Calculated properties

When hexagonal boron nitride (ε_[0001] = -0.8%, uniaxial) is calculated with rev-vdW-DF2, the lowest zone-centre optic mode frequency (negative when imaginary) is 37.22 cm^-1.
When 3R-gallium(II) selenide (ε_biax = -1.2% in the (0001) plane) is calculated with HSE06@PBE, the calculated direct gap Eg,dir is 2.026 eV. Measurements on unstrained GaSe (R3m) find a band gap of 2.01 eV (295 K, photoluminescence peak).
We ran PBE on tetragonal HfV2H4 (I41/a) (ε_biax = -1% in the (100) plane) and found that its volume is 8.1 Å³/atom.
When orthorhombic Pb2SnSe3 (Fmmm) is calculated with PBEsol (remark: doubtful: the k-mesh, or the interpolation on it, may be too coarse), the energy per atom referenced to the P2/m atomic arrangement is -0.728 meV/atom.
When tetragonal CdSn3Zn2O6 (P4mm) is calculated with HSE06@PBE, the calculated direct gap Eg,dir is 1.462 eV.
When wurtzite SiGe is calculated with GW (G0W0@PBE), the calculated direct gap Eg,dir is 1.107 eV.
We ran PBEsol on Zr3TiO8 (I-42m) (+2% biaxial strain in the (110) plane) and found that its (110) out-of-plane strain is -2.574 %.
When cubic diamond (carbon) (ε_biax = -0.5% in the (111) plane) is calculated with AIREBO (force field), the volume is 5.6 Å³/atom. In experiments on unstrained C (Fd-3m), the volume is 5.67 Å³/atom (diffraction).
We ran PBE+D3 on rhombohedral MgZnO2 (R-3m) and found that its electron band mass is 0.26 m₀.
When rhombohedral LaScAl2O6 (R32) is calculated with GW (G0W0@PBE), the calculated direct gap Eg,dir is 6.151 eV.
We ran GFN1-xTB (tight binding) on TaMo3S6Se2 (Pm) and found that its electronic density of states near the Fermi level (within about 0.4 eV) is 0.273 states/eV per atom.
When rhombohedral Ga3AlAs4 (R3m) (ε_[1-100] = +3%, uniaxial) is calculated with GFN1-xTB (tight binding), the strain energy per atom is 5.001 meV/atom and the σ_uniaxial (tensile > 0) is 2.291 GPa.
When orthorhombic Pb2CdFeO4 (Pmmm) is calculated with PBE, the electronic density of states near the Fermi level (within about 0.2 eV) is 0.257 states/eV per atom, the degree of spin polarisation around EF is -58.95 % and the maximum local spin moment is 3.018 μB.
We ran SCAN on CdZnGa4O8 (F-43m) and found that its volume is 10.9 Å³/atom.
When TiPdGe2 (Pmn21) (+3.38% shear strain between [001] and [100]) is calculated with PBE, the electronic density of states near the Fermi level (within about 0.2 eV) is 0.350 states/eV per atom.
When Li4MnVO6 (C2/c) is calculated with PBE+U, the lattice constant a is 5.058 Å, the lattice parameter b is 8.711 Å, the c lattice constant is 9.707 Å and the conventional unit cell angle β is 99.20 deg.
When cubic V6SiAs (Pm-3) (ε_[001] = -0.5%, uniaxial) is calculated with PBEsol, the calculated band gap is 0.00 eV.
We ran PBE+D3(BJ) on Mo2S3Te (Imm2) and found that its volume is 19.2 Å³/atom.
When orthorhombic Ag4Cu3Al (Pmm2) (biaxially strained by +3% in the (100) plane, cell otherwise fixed) is calculated with LDA, the calculated band gap is 0.00 eV.
We ran PBEsol on SiCO4 (P21) (remark: doubtful) and found that its mh* (harmonic average over directions) is 2.703 m₀.
When a 2D sheet of Ga6Te3Se2S (uniaxial strain εxx = +1.5%, x ∥ shortest lattice vector) is calculated with r2SCAN (remark: doubtful), the conduction band minimum below the vacuum level is 4.20 eV.
We ran HSE03 on orthorhombic Pb2ZrSnO6 (Amm2) and found that its calculated band gap is 3.12 eV.
When Ru2NiSi6 (I4/mmm) is calculated with LAK (remark: doubtful: it includes the strain energy of another functional's geometry), the ΔEf is -0.18 eV/atom.
We ran AM05 on rhombohedral Cd4BeTe5 (R3m) and found that its mh* (harmonic average over directions) is 0.200 m₀.